Simulation summary

Task: estimate the PW91 result for La4N2Te3 (Pnnm, orthorhombic) (remark: doubtful: it includes the strain energy of another functional's geometry).
Answer: ΔHf -1.59 eV/atom

Task: estimate the r2SCAN+D3(BJ) result for TiOCl (Pmmn, orthorhombic) (+3% (001) biaxial strain).
Answer: near-Fermi-level density of states (DOS, window half-width ≈ 0.2 eV) 0.528 states/eV per atom

Task: estimate the PBE result for an atomically thin sheet of W3MoS7Te (-2.4% in-plane biaxial strain) (remark: doubtful).
Answer: E_vac − E_CBM 3.48 eV

Task: estimate the PBEsol result for NiCu3 (R-3m, rhombohedral).
Answer: near-Fermi-level density of states (DOS, window half-width ≈ 0.2 eV) 0.511 states/eV per atom, mean Fermi velocity ⟨vF⟩ 5.519 10⁵ m/s, spin polarisation of the electronic states near the Fermi level -7.67 %, largest on-site spin moment 0.148 μB, free-carrier plasma energy averaged over all directions 6.519 eV and Drude ħω_p (ab-plane component) 6.739 eV

Q: What does PET-OMat-S (machine-learned potential) give for MnCo2 (P-3m1, trigonal) (uniaxial [1-100] strain of -1%)?
A: The average volume per atom is 10.2 A^3/atom.

Task: estimate the MACE-MPA-0 (machine-learned potential) result for CaSrNb2O6 (P4/mmm, tetragonal).
Answer: ΔHf -2.86 eV/atom

Task: estimate the PBEsol result for Ru6Rh7Co (P3m1, trigonal) (+2% (0001) biaxial strain).
Answer: magnetic moment 0.11 μ_B/atom

Task: estimate the rVV10 result for zinc-blende InP (F-43m).
Answer: average volume per atom 26.5 A^3/atom
Experimentally, it has a volume of 25.27 Å³/atom (diffraction).

Q: What does PBE give for merenskyite (PdTe2) (1.5 GPa)?
A: The near-Fermi-level density of states (DOS, window half-width ≈ 0.2 eV) is 0.515 states/eV per atom.

Q: What does rev-vdW-DF2 give for GaB3N2Sb2 (P3m1)?
A: The density is 6.114 g/cm³, the average nearest-neighbor distance is 1.962 Å, the unit cell dimension a is 3.019 Å, the unit-cell parameter c is 12.86 Å and the average distance from the Sb site to its 3 nearest neighbors is 2.903 Å.

Task: estimate the PBEsol result for Y2ScAlN4 (Cm, monoclinic) (remark: doubtful).
Answer: static dielectric constant 45.4

Task: estimate the r2SCAN+rVV10 result for HfTa3C2N2 (P3m1, trigonal).
Answer: near-Fermi-level density of states (DOS, window half-width ≈ 0.2 eV) 0.392 states/eV per atom

Task: estimate the PBE result for CaPt2Al9 (P6/mmm).
Answer: calculated energy gap 0.00 eV

Task: estimate the LDA result for Ga4PAs3 (I-42m, tetragonal).
Answer: calculated energy gap 0.85 eV
In the lab, Ga4PAs3 (alloy, F-43m) shows a band gap of 1.72 eV (film, photoluminescence).

Q: What does PBE give for NiCo2S4 (C2/m, monoclinic)?
A: The average distance from the Co site to its 9 nearest neighbors is 2.524 Å.

Q: What does PBE give for ZrHf2O6 (C222, orthorhombic) (remark: doubtful)?
A: The harmonic average of the effective mass of holes over crystal directions is 2.142 m_e.